Calculated properties

B2NAs in P-4m2, tetragonal (+3% uniaxial strain parallel to [110]) was studied in revPBE, where its energy relative to the unstrained cell equals 8.923 meV/atom and its uniaxial stress, positive in tension equals 9.922 GPa. Within PBEsol, ZrNiGe half-Heusler (remark: without LO-TO splitting) is found to have a top optical phonon of 254 cm-1. Within PBEsol, wurtzite InN in P63mc (+4.5% biaxial strain in the (0001) plane) is found to have a bulk modulus of 102 GPa. When unstrained InN (wurtzite, P63mc) is measured, the bulk modulus is 125.5 GPa (X-ray diffraction). Within PET-OMat-S+D3(BJ) (machine-learned potential), cuprite cuprous oxide (pressure: 8 GPa) is found to have a volume of 12.0 Å³/atom. In experiments on Cu2O (Pn-3m) at ambient pressure, the volume is 12.96 Å³/atom (diffraction). Within PBEsol, Cs2SnBr5Cl in I4mm is found to have a static permittivity of 6.9. Within PBEsol, B2 potassium chloride is found to have a shear modulus (Hill average) of 11.77 GPa, a Young's modulus (Hill average) of 29.99 GPa, an elastic constant C11 of 52.60 GPa, an elastic constant C12 of 6.84 GPa and an elastic constant C44 of 7.29 GPa. Experiment gives KCl (Fm-3m) a shear modulus of 9.6 GPa (polycrystal, 298 K). Experiment gives KCl (cubic, Fm-3m) a Young's modulus of 25 GPa (polycrystal, 293 K). Within PBEsol, CrB-type niobium monoboride is found to have a density of 7.674 g/cm³, a mean distance to the nearest neighbour of 2.136 Å, a lattice constant a of 3.277 Å, a lattice constant b of 8.690 Å, a lattice constant c of 3.153 Å and a mean distance from the Nb site to its 7 nearest neighbours of 2.426 Å. Measurements on it find a density of 7.5 g/cm³ and a = 3.296, b = 8.722, c = 3.165 Å (polycrystal, 295 K, powder X-ray diffraction, on the paper's own axes). AgCuAl2 in Fm-3m, cubic was studied in PBEsol, where its volume equals 14.6 Å³/atom. tetragonal zirconia was studied in PBE, where its calculated band gap equals 4.02 eV. In the lab, it shows a band gap of 5.8 eV (tetragonal). Within PBEsol, rubidium (Rb) in Im-3m, cubic is found to have a phonon-limited resistivity at 300 K of 13.7 μΩ cm. When it is measured, the resistivity is 13.1 μΩ cm (bcc, 298 K). Within r²SCAN, gallium (Ga) in Cmce, orthorhombic (+1% axial strain along [100] at fixed cross-section) is found to have a density of states within about 0.2 eV of the Fermi level of 0.170 states/eV per atom, a mean Fermi velocity of 8.120 10⁵ m/s, a Drude plasma energy (mean over directions) of 5.709 eV, a resistivity times mean free path, ρλ (mean over directions) of 18.65 10⁻¹⁶ Ω m² and a uniaxial stress, positive in tension of 0.869 GPa. fluorite-type PtAl2 in Fm-3m was studied in LAK, where its calculated band gap equals 0.00 eV. When it is measured, the band gap is 0 eV (a metal, no gap). Sc2InN3 in P-3m1, trigonal was studied in PET-MAD-S 1.6 (machine-learned potential), where its mean lattice thermal conductivity at 300 K equals 13.74 W/(m K), its lattice thermal conductivity across the c axis at 300 K equals 14.54 W/(m K), its lattice thermal conductivity along the c axis at 300 K equals 12.13 W/(m K) and its mean lattice thermal conductivity at 300 K with a single isotope of each element equals 13.76 W/(m K). CdZnTe2 in P3m1 (on the lattice of HgZnTe2) was studied in PBEsol, where its mean distance to the nearest neighbour equals 2.684 Å and its mean distance from the Cd site to its 4 nearest neighbours equals 2.785 Å. cubic potassium bismuthide was studied in HSE06@PBE, where its calculated smallest direct gap equals 0.735 eV. Al3PSb2 in I-4m2, tetragonal (strained +3.38% in shear between [001] and [100]) was studied in PBEsol (remark: without LO-TO splitting), where its top optical phonon equals 381 cm-1.